Calculated properties

Q: What does HSE06 give for a slab model of the (100) surface of AgBS2 (around 13 Å in thickness, indices relative to the ordered structure's axes)?
A: The computed direct band gap is 2.414 eV.

Task: estimate the r2SCAN result for the (11-20) surface of K2Pb2AsSb (P3m1) (6.6 Å film).
Answer: computed direct band gap 0.572 eV

Task: estimate the HISS result for a (1 1 0) slab of MgHN (Ama2) (t_film = 8.8 Å).
Answer: computed direct band gap 4.100 eV

Q: What does HSE06 give for a (10-11) slab of ilmenite-type zinc metastannate (R-3) (t_film = 8.7 Å)?
A: The computed direct band gap is 2.994 eV.
As measured, bulk ZnSnO3 (R-3) has an optical gap of 3.7 eV (at an unstated temperature, by optical absorption).

Task: estimate the LDA result for a two-dimensional crystal of Mo2S3Te (C2/m) (1 ML).
Answer: computed direct band gap 1.566 eV

Task: estimate the HSE06 result for a (11-20) slab of SrHOBr (P6_3mc) (t_film = 8.3 Å).
Answer: computed direct band gap 5.455 eV

Task: estimate the LDA result for a (1 1 0) slab of Bi2SeO6 (Ccce) (t_film = 10.7 Å).
Answer: computed direct band gap 2.615 eV

Task: estimate the HSE06 result for the (001) surface of Bi2O2Se (C2/c) (8.6 Å film).
Answer: computed direct band gap 2.848 eV

Task: estimate the PBEsol result for a (0 0 1) slab of CaBi2O4 (C2/m) (t_film = 18.3 Å).
Answer: computed direct band gap 1.996 eV

Task: estimate the HSE06 result for a (1 0 0) slab of cesium copper tribromide (I4/mmm) (t_film = 14.6 Å).
Answer: computed direct band gap 0.674 eV

Q: What does HSE06 give for a (11-20) slab of NaAcPo2 (R-3m) (t_film = 4.8 Å)?
A: The computed direct band gap is 2.575 eV.

Q: What does HSE06 give for a (1 0 0) slab of Ga2BAs2Sb (Imm2) (t_film = 9.7 Å)?
A: The computed direct band gap is 1.507 eV.

Q: What does BEEF-vdW give for the (11-20) surface of CaLaAsSe (R3m) (8.6 Å film)?
A: The computed direct band gap is 1.192 eV.

Q: What does HISS give for Ga2Te5 (C2/m)?
A: The computed direct band gap is 1.474 eV.
When Ga2Te5 (I4/m) is measured, the smallest direct gap is 1.36 eV (film, optical absorption corrected for scattering).

Q: What does HSE06 give for CdHg2SeTe2 (Imm2)?
A: The computed direct band gap is 0.261 eV.

Task: estimate the HSE06 result for a (10-11) slab of CaMg2P2O8 (P-3) (t_film = 11.5 Å).
Answer: computed direct band gap 6.128 eV

Task: estimate the r2SCAN+D4 result for FrAuSe (Cmcm).
Answer: computed direct band gap 2.142 eV

Task: estimate the HSE06 result for a (0 1 0) slab of HgZn2O3 (Fdd2) (t_film = 10.2 Å).
Answer: computed direct band gap 1.780 eV

Q: What does HSE12s give for the (100) surface of BeP2 (P21/c) (7.9 Å film)?
A: The computed direct band gap is 1.927 eV.

Task: estimate the HISS+SOC result for Pb4SnS5 (C2/m).
Answer: computed direct band gap 0.303 eV

Q: What does HSE06+D3 give for a two-dimensional crystal of HfSn2S6 (P-31m) (2L)?
A: The computed direct band gap is 1.984 eV.

Q: What does PBEsol give for the (11-20) surface of Sr2CuO2Br (R-3m) (6.0 Å film)?
A: The computed direct band gap is 1.327 eV.

Task: estimate the HSE06 result for a (11-20) slab of KLaSSe (R3m) (t_film = 4.3 Å).
Answer: computed direct band gap 3.670 eV

Task: estimate the SOGGA result for a (1 0 0) slab of In2AlN2As (Imm2) (t_film = 5.5 Å).
Answer: computed direct band gap 0.678 eV

Task: estimate the HSE12s result for Ba2NbN3 (C2/c).
Answer: computed direct band gap 3.002 eV

Q: What does r2SCAN give for BeHgZn2S4 (R3m)?
A: The computed direct band gap is 1.404 eV.

Q: What does PBEsol give for a (11-20) slab of SnSi3C2Ge2 (P3m1) (t_film = 3.6 Å)?
A: The computed direct band gap is 0.962 eV.

Task: estimate the HSE06 result for a (0 0 1) slab of Na2AgCl3 (I4/mmm) (t_film = 8.3 Å).
Answer: computed direct band gap 5.006 eV

Q: What does HSE06 give for a (1 0 0) slab of SrInP (P4/nmm) (t_film = 4.3 Å)?
A: The computed direct band gap is 0.651 eV.

Q: What does HSE06 give for a slab model of the (110) surface of SrCaSn (with a thickness of about 11 Å)?
A: The computed direct band gap is 1.010 eV.

Task: estimate the HISS+SOC result for the (100) surface of BaMgBi2 (P4/nmm) (4.7 Å film).
Answer: computed direct band gap 0.393 eV

Task: estimate the HSE06 result for a (1 0 0) slab of Ba2TiSe4 (I4/mmm) (t_film = 9.8 Å).
Answer: computed direct band gap 1.138 eV